Calculated properties

DFT (r2SCAN) predicts that orthorhombic B4 Nb1 Ti1 (space group #47) (1/1 SL) has a cell volume per atom of 9 Å³ per atom.
MS0 gives tetragonal C2 Mo1 Si1 Ta2 (space group #107) a cell volume per atom of 13 Å³ per atom.
DFT (PBEsol) gives monoclinic Ge1 Li2 Se3 (space group #9) a cell volume per atom of 23 Å³ per atom.
r2SCAN+SOC predicts that monoclinic Ag1 As2 In1 (space group #10) has a cell volume per atom of 23 Å³ per atom.
DFT (r2SCAN) gives tetragonal Ag1 Pd5 Te1 (space group #123) a cell volume per atom of 17 Å³ per atom.
DFT (r2SCAN) gives tetragonal B7 N1 P6 (space group #119) a cell volume per atom of 11 Å³ per atom.
DFT (PBEsol) predicts that hexagonal La1 Pt1 Sn1 (space group #187) has a cell volume per atom of 24 Å³ per atom. When La1 Pt1 Sn1 (Pnma) is measured, the volume is 23.63 Å³/atom (diffraction).
DFT (r2SCAN) gives cubic Cd1 Pd1 Sc1 Zn1 (space group #216) a cell volume per atom of 17 Å³ per atom.
PET-OMat-S (machine-learned potential) predicts that orthorhombic Hf1 Si1 Ta1 (space group #46) has a cell volume per atom of 17 Å³ per atom.
DFT (LDA) predicts that zinc-blende CdTe (space group F-43m) (at 3 GPa) has a cell volume per atom of 31 Å³ per atom. In the lab, CdTe (F-43m) at ambient pressure shows a volume of 34.01 Å³/atom (diffraction).
rSCAN gives cubic Bi1 Nb1 Ru1 (space group #216) a cell volume per atom of 21 Å³ per atom.
HSE06+D3(BJ) gives BiInSb2S6 (space group Cm) (at 8 GPa) a cell volume per atom of 20 Å³ per atom.
MS1 gives trigonal Ca2 Pb1 S3 (space group #164) a cell volume per atom of 25 Å³ per atom.
DFT (LDA) predicts that cubic Al1 Au1 Li1 Y1 (space group #216) has a cell volume per atom of 18 Å³ per atom.
DFT (r2SCAN) gives hexagonal Hf2 N1 Zn1 (space group #194) (under an applied pressure of 6 GPa) a cell volume per atom of 15 Å³ per atom.
DFT (PBEsol) gives tetragonal Ta1 Ti2 W2 (space group #139) a cell volume per atom of 16 Å³ per atom.